Crystal  Space group  System  experiment  Theory  Remark  Result
SnTe (tin telluride)  Pnma  P = 4 GPa  SnTe (Fm-3m) at ambient pressure: volume = 31.55 Å³/atom (diffraction)  DFT (LDA)  -  volume per atom 27.6 Å3/atom
AlGa3P2Sb2  P3m1  -  -  DFT (PBEsol)  without LO-TO splitting  highest optical phonon frequency at Γ 378 cm-1
SnGe3  P-4m2  +3.38% shear strain between [110] and [001]  -  DFT (r2SCAN)  -  ⟨d_NN⟩ 2.517 angstrom; shortest Sn nearest-neighbour distance 2.608 angstrom; maximum first-shell bond length around tin 2.633 angstrom
CuNiO2  C2/m  biaxial ε_∥ = +0.5%, (001) plane  -  hybrid DFT (HSE06)  doubtful  highest spin magnetic moment among all atomic sites 1.664 μB
K2AgSbO4  I-4  -  -  hybrid DFT (HSE06)  -  volume per atom 18.7 Å3/atom
BaCSnSr2  P4/mmm  -  -  hybrid DFT (HSE06)  -  min. optical phonon freq. at Γ (imag. as negative) 67.45 cm-1
HfSi4Ta6Ti  Amm2  -  -  PET-OMat-S (machine-learned potential)  -  formation energy from the elements -0.60 eV atom⁻¹
AgO2Sr  P4/mmm  +1.6% [001] uniaxial strain  -  hybrid DFT (HSE06)  -  calculated band-gap energy 0.00 eV
LiRuSbZr  F-43m  -  -  SevenNet-0+D3(BJ) (machine-learned potential)  -  formation energy from the elements -0.53 eV atom⁻¹
CuIr  I4_1/amd  at the lattice parameters of IrRh  -  hybrid DFT (HSE06)  -  density of electronic states g(E) within roughly 0.2 eV on either side of the Fermi level 0.564 states/eV per atom; mean Fermi velocity ⟨v_F⟩ 3.695 10⁵ m/s
LuNi2Si2  I4/mmm  +1% uniaxial strain along [100]  -  DFT (PBEsol)  without LO-TO splitting  highest optical phonon frequency at Γ 437 cm-1
Rb2Li2SnO4  C2/m  -  -  DFT (r2SCAN)  -  static ε_r 9.9